formula	symmetry	case	method	remark	calculated band gap [eV]	observed
Hf3ZrSe7Te	-	two-dimensional structure	DFT (PBE)	-	0.0	-
tetragonal KNbO3	-	uniaxially strained by +1.6% along [100]	GW (G0W0 from LDA)	-	2.8	-
RuRhCo2	P3m1	+0.75% biaxial strain in the (0001) plane	PW91	-	0.0	-
B2 TiRu	Pm-3m	-	MS2	-	0.0	band gap = 0 eV (B2, a metal, no gap)
HfSiO4	F-43m	-	PBE0@PBE	-	7.1	HfSiO4 (amorphous): band gap = 6.0 eV
TiSnO4	Cmmm	-	DFT (r2SCAN)	-	2.1	-
ScIn7N8	C2/m	-	rev-vdW-DF2	doubtful: the gap is so narrow that the bands may be crossed or inverted	0.1	-
Sn2HfGeSi2N8	Pm	-	DFT (r2SCAN)	-	2.1	-
Li2TaNbO6	C2	uniaxially strained by +1% along [010]	GLLB-SC	-	6.3	-
Hf5ZrN6	P-62m	uniaxially strained by +1.5% along [0001]	DFT (PBE)	-	0.0	-
GeSiO4	C2	uniaxially strained by -1% along [001]	PBE+D3(BJ)	-	4.1	-
NbMoS2Se2	P-6m2	(0001)-plane biaxial strain: -3%	MS2	-	0.0	-
wurtzite AlSb	-	(0001)-plane biaxial strain: +2.4%	PW91	-	0.6	unstrained AlSb (phase not stated): band gap = 1.6 eV (indirect, conduction minimum at X)
Ti3Pt2NiGe3	I-4m2	+2.4% biaxial strain in the (001) plane	GW (G0W0 from PBEsol)	-	0.8	-
ScGaO3	R3c	-	TASK	-	5.2	-
Zn4S2SeTe	P3m1	uniaxially strained by +3% along [0001]	PBE+D3(BJ)	-	0.2	-
alpha-NaFeO2-type KBiS2	-	-	DFT (PBEsol)	-	1.4	optical gap = 1.55 eV (at room temperature, by diffuse reflectance, on a powder)
Be3CS	P3m1	-	PBE+D3(BJ)	-	1.5	-
rock-salt ZrN	Fm-3m	(001)-plane biaxial strain: +1.5%	DFT (r2SCAN)	-	0.0	unstrained ZrN (NaCl type, Fm-3m): band gap = 0 eV (a metal, no gap)
La2TaNbO8	P2	-	hybrid DFT (HSE06)	-	5.0	-
ScAlO3 perovskite	Pnma	(010) biaxial strain, ε∥ = +1.5%, ε⊥ = 0	DFT (PBEsol)	-	4.4	-
TiWTe8	P422	(001)-plane biaxial strain: -2.4%	r2SCANh	-	0.0	-
K2GaBO4	F-43m	at 7.5 GPa	GW (G0W0 from PBE)	-	6.1	-
Co2GeSi	P21	uniaxially strained by +4.5% along [100]	DFT (PBE)	-	0.0	-
TiO2	Fd-3m	(001)-plane biaxial strain: +3%	DFT (PBEsol)	-	3.2	unstrained TiO2 (anatase, I41/amd): band gap = 3.2 eV (bulk value)
SrCaTi2O6	Cmmm	(001)-plane biaxial strain: -2%	HSE03	-	3.2	-
HfSn	P213	-	DFT (PBEsol)	-	0.0	-
WS2	P63/mmc	uniaxially strained by -1% along [11-20]	hybrid DFT (HSE06)	-	1.4	unstrained WS2 (P63/mmc): band gap = 1.4 eV (bulk, indirect)
HfZrC2	P4/mmm	uniaxially strained by -3.6% along [001]	DFT (r2SCAN)	-	0.0	-
MgSiN2	R3m	-	DFT (PBEsol)	-	1.5	MgSiN2 (wurtzite-type superstructure, orthorhombic, Pna21): band gap = 5.6 eV (powder, X-ray absorption and emission spectroscopy)
InAlO3	P63/mmc	lattice fixed to that of InGaO3	PBE0	-	4.3	-
Cu2ZnGeTe4	I-42m	+0.5% biaxial strain in the (001) plane	DFT (PBE)	-	0.0	-